Formula & Symmetry & System & Method & Remark & Top optical phonon [cm⁻¹] & lab value \\
\hline
fluorite-type barium difluoride & - & -3% biaxial strain in the (110) plane, other dimensions held & MACE-MPA-0 (machine-learned potential) & without LO-TO splitting & 266 & unstrained BaF2 (fluorite, Fm-3m): highest zone-centre phonon 240.9 cm⁻¹ (single crystal, 300 K, Raman spectroscopy) \\
KIF2 & R-3m & - & DFT (PBEsol) & without LO-TO splitting & 453 & - \\